Computed values

1. CoCuFe2 (space group #47): SevenNet-l3i5 (machine-learned potential) arithmetic mean of the Voigt and Reuss shear moduli 57.24 GPa, VRH Young's modulus 158.9 GPa
2. As3B2Cs2O16PZn2 (space group #1): MACE-MPA-0 (machine-learned potential) arithmetic mean of the Voigt and Reuss shear moduli 13.61 GPa, VRH Young's modulus 34.39 GPa, largest normal-mode wavenumber at the simulation cell's Brillouin-zone center 1084 1/cm, ΔH_mix relative to CsZnBP2O8 (P-1) and CsZnBAs2O8 (P-1) 1.431 meV per atom, ν_H 0.264, aggregate compressional wave velocity V_P 3.409 km s⁻¹
3. CaLiPt12Zr2 (space group #139): PET-OMat-S (machine-learned potential) arithmetic mean of the Voigt and Reuss shear moduli 74.58 GPa, VRH Young's modulus 196.1 GPa, largest normal-mode wavenumber at the simulation cell's Brillouin-zone center 346.5 1/cm, ΔH_mix relative to CaZrPt6 (P4/mmm) and LiZrPt6 (P4/mmm) 16.50 meV per atom
4. AlMg (space group #166): PET-MAD-S 1.6 (machine-learned potential) arithmetic mean of the Voigt and Reuss shear moduli 30.72 GPa, VRH Young's modulus 77.41 GPa, elastic modulus C11 90.67 GPa, elastic modulus C12 33.00 GPa, elastic modulus C13 32.04 GPa, elastic modulus C33 110.0 GPa
5. diamond cubic Si (space group Fd-3m): MACE-MPA-0 (machine-learned potential) arithmetic mean of the Voigt and Reuss shear moduli 49.14 GPa, VRH Young's modulus 123.9 GPa, elastic modulus C11 127.3 GPa, elastic modulus C12 65.87 GPa, elastic modulus C44 67.31 GPa, ν_H 0.261 [measured: shear modulus = 66.2 GPa, Young's modulus = 160 GPa (300 K, nominal value), C11 = 166 GPa (single crystal, 300 K), C12 = 63.9 GPa (diamond, 300 K), C44 = 79.2 GPa (293 K), Poisson's ratio = 0.23 (polycrystal)]
6. Al5AsGaN4P (space group #143): PBE+D3 arithmetic mean of the Voigt and Reuss shear moduli 74.58 GPa, VRH Young's modulus 187.3 GPa, largest normal-mode wavenumber at the simulation cell's Brillouin-zone center 721.5 1/cm, ν_H 0.256, Vickers hardness (empirical model) 11.26 GPa, aggregate compressional wave velocity V_P 7.881 km s⁻¹
7. AlGa2InO6 (space group #8): SevenNet-0 (machine-learned potential) arithmetic mean of the Voigt and Reuss shear moduli 57.25 GPa, VRH Young's modulus 151.8 GPa, largest normal-mode wavenumber at the simulation cell's Brillouin-zone center 696.7 1/cm, ΔH_mix relative to InGa3O6 (Cm) and InAl3O6 (Cm) 5.895 meV per atom, ν_H 0.326, aggregate compressional wave velocity V_P 6.366 km s⁻¹
8. B3GaPSb3 (space group #160): MACE-MPA-0 (machine-learned potential) arithmetic mean of the Voigt and Reuss shear moduli 35.79 GPa, VRH Young's modulus 95.64 GPa, largest normal-mode wavenumber at the simulation cell's Brillouin-zone center 453.5 1/cm, ΔH_mix relative to GaB3P4 (P-43m) and GaB3Sb4 (P-43m) 24.58 meV per atom, ν_H 0.336, Vickers hardness (empirical model) 5.405 GPa
9. Al18Ta4TiW (space group #65): EAM (force field) arithmetic mean of the Voigt and Reuss shear moduli 16.56 GPa, VRH Young's modulus 44.29 GPa, largest normal-mode wavenumber at the simulation cell's Brillouin-zone center 312.2 1/cm, ΔH_mix relative to TiTa2Al9 (Fmmm) and WTa2Al9 (Fmmm) -1.164 meV per atom
10. CdGeN2 (space group #156): MACE-MPA-0 (machine-learned potential) arithmetic mean of the Voigt and Reuss shear moduli 39.14 GPa, VRH Young's modulus 105.7 GPa, elastic modulus C11 148.7 GPa, elastic modulus C12 74.55 GPa, elastic modulus C13 94.88 GPa, elastic modulus C33 301.9 GPa
11. Ti4PdPtNi2Si4 (space group Pm): MACE-MPA-0 (machine-learned potential) arithmetic mean of the Voigt and Reuss shear moduli 83.97 GPa, VRH Young's modulus 215.7 GPa, largest normal-mode wavenumber at the simulation cell's Brillouin-zone center 364.6 1/cm, ΔH_mix relative to Ti2PtNiSi2 (Pmc21) and Ti2PdNiSi2 (Pmc21) 0.272 meV per atom, ν_H 0.284, aggregate compressional wave velocity V_P 6.274 km s⁻¹
12. ordered Sn0.2Si0.8C (space group #160): MACE-MPA-0+D3(BJ) (machine-learned potential) arithmetic mean of the Voigt and Reuss shear moduli 131.1 GPa, VRH Young's modulus 324.3 GPa, elastic modulus C11 391.6 GPa, elastic modulus C12 119.6 GPa, elastic modulus C13 85.49 GPa, elastic modulus C33 485.4 GPa
13. ordered Ta1.5Nb1.5Sn (space group #25): PET-OMat-S (machine-learned potential) arithmetic mean of the Voigt and Reuss shear moduli 36.02 GPa, VRH Young's modulus 100.5 GPa
14. ordered Ta0.25Nb0.75N (space group #5): DFT (PBE) arithmetic mean of the Voigt and Reuss shear moduli 237.0 GPa, VRH Young's modulus 569.8 GPa, largest normal-mode wavenumber at the simulation cell's Brillouin-zone center 574.1 1/cm, ΔH_mix relative to NbN (I41md) and TaN (I41md) -2.871 meV per atom, ν_H 0.202, aggregate compressional wave velocity V_P 8.058 km s⁻¹
15. GeNiPdSi (space group #25): MACE-MPA-0 (machine-learned potential) arithmetic mean of the Voigt and Reuss shear moduli 40.07 GPa, VRH Young's modulus 108.1 GPa, elastic modulus C11 133.8 GPa, elastic modulus C12 109.6 GPa, elastic modulus C13 87.28 GPa, elastic modulus C33 260.5 GPa
16. As2Au2Co2Y (space group #6): PET-OMat-S (machine-learned potential) arithmetic mean of the Voigt and Reuss shear moduli 23.85 GPa, VRH Young's modulus 66.25 GPa
17. GeMg2O6Si (space group #146): MACE-MPA-0 (machine-learned potential) arithmetic mean of the Voigt and Reuss shear moduli 105.6 GPa, VRH Young's modulus 263.9 GPa, elastic modulus C11 372.1 GPa, elastic modulus C12 131.5 GPa, elastic modulus C13 70.47 GPa, elastic modulus C33 309.6 GPa
18. Co4IrPtNi2Si8 (space group Cm): PET-OMat-S (machine-learned potential) arithmetic mean of the Voigt and Reuss shear moduli 78.04 GPa, VRH Young's modulus 204.8 GPa, largest normal-mode wavenumber at the simulation cell's Brillouin-zone center 449.2 1/cm, ΔH_mix relative to Co2PtNiSi4 (Pm) and Co2IrNiSi4 (Pm) 0.750 meV per atom
19. As2Ga5In2P5 (space group #160): GFN1-xTB (tight binding) arithmetic mean of the Voigt and Reuss shear moduli 33.06 GPa, VRH Young's modulus 85.39 GPa, elastic modulus C11 115.3 GPa, elastic modulus C12 45.79 GPa, elastic modulus C13 40.16 GPa, elastic modulus C33 131.5 GPa
20. rock-salt NTi: PET-OMAD-S (machine-learned potential) arithmetic mean of the Voigt and Reuss shear moduli 166.3 GPa, VRH Young's modulus 417.1 GPa, elastic modulus C11 594.8 GPa, elastic modulus C12 126.8 GPa, elastic modulus C44 131.9 GPa, ν_H 0.254 [measured: shear modulus = 173 GPa (Brillouin scattering), Young's modulus = 350 GPa, C11 = 631 GPa (cubic), C12 = 165 GPa (cubic), C44 = 163 GPa (cubic), Poisson's ratio = 0.25]
21. GeSi3Sn2 (space group #44): DFT (PBE) arithmetic mean of the Voigt and Reuss shear moduli 41.56 GPa, VRH Young's modulus 101.1 GPa, ν_H 0.216, Vickers hardness (empirical model) 6.276 GPa, aggregate compressional wave velocity V_P 5.225 km s⁻¹
22. Sc3In3Ga2BAl3N12 (space group P3): PET-OMat-S (machine-learned potential) arithmetic mean of the Voigt and Reuss shear moduli 70.39 GPa, VRH Young's modulus 183.1 GPa, largest normal-mode wavenumber at the simulation cell's Brillouin-zone center 740.0 1/cm, ΔH_mix relative to Sc3Ga5BAl3N12 (P31m) and Sc3In5BAl3N12 (P31m) 9.485 meV per atom, ν_H 0.301, aggregate compressional wave velocity V_P 7.140 km s⁻¹
23. ordered Sn0.2Ge0.8Te (space group #8): SevenNet-l3i5 (machine-learned potential) arithmetic mean of the Voigt and Reuss shear moduli 13.08 GPa, VRH Young's modulus 34.16 GPa, ν_H 0.306, aggregate compressional wave velocity V_P 2.813 km s⁻¹, transverse wave speed c_T in a polycrystalline solid 1.488 km s⁻¹, elastic-constant Debye temperature T_D 160.4 K
24. pyrite-type SnO2 (space group Pa-3): rigid-ion Morse (force field) arithmetic mean of the Voigt and Reuss shear moduli 129.2 GPa, VRH Young's modulus 326.4 GPa, elastic modulus C11 417.8 GPa, elastic modulus C12 136.1 GPa, elastic modulus C44 121.9 GPa, ν_H 0.263 [measured: SnO2 (P42/mnm): shear modulus = 98 GPa (polycrystal, 293 K), Young's modulus = 263 GPa (298 K), Poisson's ratio = 0.29 (single crystal, Voigt-Reuss-Hill average of ultrasonic elastic constants)]
25. O8Rb3Ta (space group #121): DFT-LDA arithmetic mean of the Voigt and Reuss shear moduli 18.26 GPa, VRH Young's modulus 48.05 GPa, elastic modulus C11 96.15 GPa, elastic modulus C12 35.23 GPa, elastic modulus C13 19.75 GPa, elastic modulus C33 62.73 GPa
26. CSi10Sn (space group #21): PET-OMAD-S (machine-learned potential) arithmetic mean of the Voigt and Reuss shear moduli 54.46 GPa, VRH Young's modulus 137.0 GPa, largest normal-mode wavenumber at the simulation cell's Brillouin-zone center 663.7 1/cm, ΔH_mix relative to CSi5 (I-4m2) and SnSi5 (I-4m2) -27.65 meV per atom, ν_H 0.257, Vickers hardness (empirical model) 8.224 GPa
27. Ge2O8SiSn (space group #2): rigid-ion Morse (force field) arithmetic mean of the Voigt and Reuss shear moduli 143.9 GPa, VRH Young's modulus 366.5 GPa, largest normal-mode wavenumber at the simulation cell's Brillouin-zone center 957.0 1/cm, ΔH_mix relative to GeSiO4 (P21/c) and GeSnO4 (P21/c) 21.79 meV per atom
28. GeBiSb3Te7 (space group P3m1): rev-vdW-DF2 arithmetic mean of the Voigt and Reuss shear moduli 23.98 GPa, VRH Young's modulus 58.94 GPa, elastic modulus C11 77.68 GPa, elastic modulus C12 17.36 GPa, elastic modulus C13 24.50 GPa
29. Ge2Ru2Th (space group #139): PET-OMat-S (machine-learned potential) arithmetic mean of the Voigt and Reuss shear moduli 69.69 GPa, VRH Young's modulus 181.8 GPa, elastic modulus C11 242.8 GPa, elastic modulus C12 139.1 GPa, elastic modulus C13 101.4 GPa, elastic modulus C33 229.2 GPa
30. ordered SiSe0.5S1.5 (space group #5): PET-OMat-S (machine-learned potential) arithmetic mean of the Voigt and Reuss shear moduli 16.17 GPa, VRH Young's modulus 39.06 GPa, largest normal-mode wavenumber at the simulation cell's Brillouin-zone center 519.0 1/cm, ΔH_mix relative to SiS2 (I-42d) and SiSe2 (I-42d) 5.166 meV per atom, ν_H 0.208, aggregate compressional wave velocity V_P 4.091 km s⁻¹
31. GeMo3Si5 (space group #8): PET-OMAD-S (machine-learned potential) arithmetic mean of the Voigt and Reuss shear moduli 152.5 GPa, VRH Young's modulus 363.4 GPa, largest normal-mode wavenumber at the simulation cell's Brillouin-zone center 412.3 1/cm
32. Cd3LaNaP4Zn (space group #6): PET-MAD-S 1.6 (machine-learned potential) arithmetic mean of the Voigt and Reuss shear moduli 30.27 GPa, VRH Young's modulus 77.55 GPa, largest normal-mode wavenumber at the simulation cell's Brillouin-zone center 316.8 1/cm, ΔH_mix relative to NaLaCd4P4 (P2/m) and NaLaZn4P4 (P2/m) 13.50 meV per atom